When NiTaTi2 (space group P4/mmm) (on the lattice of Ti2MoNi) is calculated with OFR2, the near-Fermi-level density of states (DOS, window half-width ≈ 0.2 eV) is 1.120 states/eV per atom and the Fermi velocity averaged over the Fermi surface is 3.420 10⁵ m/s. When VTiS3Se (space group Cm) is calculated with optB88-vdW, the near-Fermi-level density of states (DOS, window half-width ≈ 0.2 eV) is 0.489 states/eV per atom, the near-EF spin polarization is 67.44 % and the largest atomic spin magnetic moment is 0.973 μB. We ran PBEsol on TaTiSi2C4 (space group P3m1) and found that its near-Fermi-level density of states (DOS, window half-width ≈ 0.2 eV) is 0.294 states/eV per atom, its GH is 78.54 GPa, its isotropic Young's modulus in the Voigt–Reuss–Hill (VRH) scheme is 208.4 GPa, its C11 is 356.1 GPa, its C12 is 118.8 GPa and its C13 is 122.8 GPa. We ran r2SCAN on Mg2PtPd (space group I4/mmm) and found that its near-Fermi-level density of states (DOS, window half-width ≈ 0.2 eV) is 0.233 states/eV per atom, its Fermi velocity averaged over the Fermi surface is 10.23 10⁵ m/s, its unscreened plasma energy averaged over polarisation directions is 6.879 eV, its ħω_p,ab is 6.309 eV, its bare c-axis plasma frequency ωp,c is 7.896 eV and its ρ × λ (directional average) is 12.02 10⁻¹⁶ Ω m². We ran HSE06 on Al2In3N4As (space group R3m) (remark: doubtful) and found that its near-Fermi-level density of states (DOS, window half-width ≈ 0.2 eV) is 0.050 states/eV per atom. When CuAuPt4 (space group P4/mmm) is calculated with PBEsol, the near-Fermi-level density of states (DOS, window half-width ≈ 0.2 eV) is 1.229 states/eV per atom, the GH is 60.33 GPa, the isotropic Young's modulus in the Voigt–Reuss–Hill (VRH) scheme is 167.3 GPa, the C11 is 383.5 GPa, the C12 is 160.4 GPa and the C13 is 211.1 GPa. When Al3B2N4Sb (space group R3m) is calculated with PBEsol, the near-Fermi-level density of states (DOS, window half-width ≈ 0.2 eV) is 0.092 states/eV per atom. When Sn3PdLa2 (space group Cm) is calculated with vdW-DF3-opt1, the near-Fermi-level density of states (DOS, window half-width ≈ 0.2 eV) is 0.622 states/eV per atom. When GeSi3 (space group Cc) (+3% uniaxial strain along [100]) is calculated with r2SCAN, the near-Fermi-level density of states (DOS, window half-width ≈ 0.2 eV) is 0.057 states/eV per atom, the E_strained − E_unstrained is 8.509 meV/atom and the uniaxial stress σ (positive in tension) is 4.744 GPa. We ran r2SCAN on BaRh3Ga2 (space group P6/mmm) and found that its near-Fermi-level density of states (DOS, window half-width ≈ 0.2 eV) is 0.400 states/eV per atom, its unscreened plasma energy averaged over polarisation directions is 5.241 eV, its ħω_p,ab is 3.569 eV, its bare c-axis plasma frequency ωp,c is 7.545 eV, its ρ × λ (directional average) is 13.10 10⁻¹⁶ Ω m² and its in-plane ρ0 × λ (⊥ c) is 23.23 10⁻¹⁶ Ω m². We ran r2SCAN on AlCuCa (space group P-62m) and found that its near-Fermi-level density of states (DOS, window half-width ≈ 0.2 eV) is 0.502 states/eV per atom. We ran r²SCAN-L on MgScZn2 (space group Fm-3m) and found that its near-Fermi-level density of states (DOS, window half-width ≈ 0.2 eV) is 0.357 states/eV per atom and its Fermi velocity averaged over the Fermi surface is 7.141 10⁵ m/s. When GaRuTi (space group P-62m) is calculated with r2SCAN, the near-Fermi-level density of states (DOS, window half-width ≈ 0.2 eV) is 0.304 states/eV per atom. We ran HSE03+SOC on Al2CuPtIr2 (space group C2) and found that its near-Fermi-level density of states (DOS, window half-width ≈ 0.2 eV) is 0.421 states/eV per atom. When orthorhombic CrB is calculated with WC, the near-Fermi-level density of states (DOS, window half-width ≈ 0.2 eV) is 0.672 states/eV per atom and the Fermi velocity averaged over the Fermi surface is 3.389 10⁵ m/s. We ran LAK on RuV3 (space group Pm-3n) (on the lattice of V3Co) (remark: doubtful: the average over energy may be far from the value at the Fermi level itself, and can even change the other way) and found that its near-Fermi-level density of states (DOS, window half-width ≈ 0.2 eV) is 0.719 states/eV per atom. When Au3Ca2 (space group P-3m1) is calculated with LDA, the near-Fermi-level density of states (DOS, window half-width ≈ 0.2 eV) is 0.314 states/eV per atom. When ThCr2Si2-type Co2LaP2 (space group I4/mmm) (at 6 GPa) is calculated with r²SCAN+rVV10, the near-Fermi-level density of states (DOS, window half-width ≈ 0.2 eV) is 0.563 states/eV per atom, the near-EF spin polarization is 23.53 % and the largest atomic spin magnetic moment is 0.666 μB. Measurements on Co2LaP2 (tetragonal ThCr2Si2-type, I4/mmm) at ambient pressure find an ordered moment of 0.44 μB (for Co, neutron powder diffraction). When Sn2Zn2SeTe3 (space group R3m) is calculated with rev-vdW-DF2, the near-Fermi-level density of states (DOS, window half-width ≈ 0.2 eV) is 0.165 states/eV per atom. We ran r2SCAN on InAgLi2 (space group F-43m) and found that its near-Fermi-level density of states (DOS, window half-width ≈ 0.2 eV) is 0.308 states/eV per atom, its Fermi velocity averaged over the Fermi surface is 10.83 10⁵ m/s, its unscreened plasma energy averaged over polarisation directions is 7.525 eV and its ρ × λ (directional average) is 9.798 10⁻¹⁶ Ω m². We ran BLYP on Nb4N5 (space group I4/m) (+1.5% uniaxial strain along [100]) and found that its near-Fermi-level density of states (DOS, window half-width ≈ 0.2 eV) is 0.239 states/eV per atom. When Cu2AuPtPd (space group Cm) is calculated with r2SCAN, the near-Fermi-level density of states (DOS, window half-width ≈ 0.2 eV) is 0.391 states/eV per atom. We ran r2SCAN on 1T-MnSe2 (space group P-3m1) (+2.25% biaxial strain in the (0001) plane, other dimensions held) and found that its near-Fermi-level density of states (DOS, window half-width ≈ 0.2 eV) is 0.274 states/eV per atom, its Fermi velocity averaged over the Fermi surface is 4.445 10⁵ m/s, its near-EF spin polarization is 78.09 % and its largest atomic spin magnetic moment is 3.509 μB. Experiment gives unstrained MnSe2 (pyrite, Pa-3) an ordered moment of 5 μB (for Mn). We ran HSE06 on Ni2BaP2 (space group I4/mmm) (+1.2% biaxial strain in the (001) plane) and found that its near-Fermi-level density of states (DOS, window half-width ≈ 0.2 eV) is 0.450 states/eV per atom, its E_strained − E_unstrained is 2.987 meV/atom and its ⟨σ∥⟩ (tension positive) is 2.272 GPa.